Simulation summary

When NaGe2N3 (Cc) is calculated with r²SCAN, the volume is 12 Å³/atom.

In experiments on HfTe3O8 (Ia-3), the volume is 14.99 Å³/atom (diffraction). We ran PBE0 on HfTe3O8 (Ia-3) and found that its volume is 16 Å³/atom.

As measured, PrPdSn (Pnma) has a volume of 23.26 Å³/atom (diffraction). When PrPdSn (P-62m) is calculated with r²SCAN, the volume is 23 Å³/atom.

We ran HSE06 on SbAsSe3 (P21/c) and found that its computed band gap is 1.8 eV.

We ran HSE06 on W2O3Se5 (Cc) and found that its computed least direct gap is 2.17 eV.

When alpha-NaAlO2 (R-3m) is calculated with evGW0, the computed band gap is 8.8 eV.

We ran VASP (PBEsol) on the titanium Σ7(21-30) grain boundary co-doped with copper and yttrium and found that its boundary energy is -0.156 J/m², its segregation energy is -0.773 eV per solute and its boundary expansion is 1.12 Å.

We ran r²SCAN on UFe2As2 (I4/mmm) and found that its density is 9.59 g/cm³, its energy above competing phases is 64 meV/atom, its cohesive energy is 4.60 eV/atom and its states at Fermi level is 0.46 per eV per atom.

We ran r2SCAN+rVV10 on BeZnPoTe (Pmn21) and found that its magnetic moment is 0.0 μB/atom.

We ran PBE on H2N–Si–Si–CH3 dimers at +0.5% strain and found that its strain and crowding energy is 0.19 eV per dimer and its ionisation energy is 3.71 eV.

When LaRhSi(210) (P213) is calculated with PET-MAD, the adsorption energy of whole N2 by a learned potential, which relaxed the structures is -1.17 eV.

When the dimer-reconstructed H2N–Si(O)–O–Si–CH3 surface is calculated with PBE, the strain and crowding energy is 0.64 eV per dimer and the ionisation energy is 3.87 eV.

When aluminum-doped 4H-SiC with a doping concentration of 10^20.4 cm⁻³, grown at 2025 °C, an anion share of 1 and a hydrogen pressure of 10^−0.5 bar is calculated with VASP (PBEsol with hybrid band edges) (remark: hydrogen from H2 or its compound with the anion, whichever gives it the lower chemical potential), the log10 of the holes per cm³ is 18.00, the acceptor level is 0.354 eV and the supersaturation is 0.192 eV.

When Ti3As2S6 (R-3m) is calculated with r2SCAN+rVV10, the formation energy is -1.2 eV/atom.

We ran r²SCAN on Si: silicon with 2 C, 1 Ge and 1 H added, and 1 Si removed, in charge state −1, structure fd0318 and found that its energy from the start is -1.76 eV.

We ran VASP (LDA) on 30 nm of Ge with 3×10²⁰ cm⁻³ P on 1×10¹⁷ cm⁻³ Al, after 15 s at 800 °C and found that its active dopant at the surface is 7.38 10¹⁹ cm⁻³.

When KLiY2O4 (R-3m) is calculated with r²SCAN, the density is 4.25 g/cm³ and the cohesive energy is 5.79 eV/atom.

We ran ΔSCF r2SCAN with Berry-phase dipoles on the NV⁻ colour centre with one cap and one back Ge atom in diamond strained by (+2, +1.2, +2)% and found that its Stark dipole along z is 1.76 D.

We ran r²SCAN on LiIrSe2 (P3m1) and found that its magnetic moment is 0.0 μB/atom.

We ran RPBE with the computational hydrogen electrode on Au/Ag(111) at −2% strain and found that its overpotential of oxygen reduction is 0.846 V.

When K2Ti2As2H (I4/mmm) is calculated with r2SCAN+rVV10, the density is 3.76 g/cm³, the energy above competing phases is 15 meV/atom, the cohesive energy is 3.62 eV/atom and the states at Fermi level is 0.31 per eV per atom.

We ran r2SCAN+rVV10 on CsIr2Si2 (I4/mmm) and found that its density is 8.05 g/cm³, its energy above competing phases is 107 meV/atom, its cohesive energy is 5.59 eV/atom and its states at Fermi level is 0.49 per eV per atom.

We ran r²SCAN on Na2SrO2 (P-3m1) and found that its computed least direct gap is 3.40 eV.

When CaAc2PtGe2 (Pnma) (without spin polarization) is calculated with r²SCAN, the volume is 28 Å³/atom.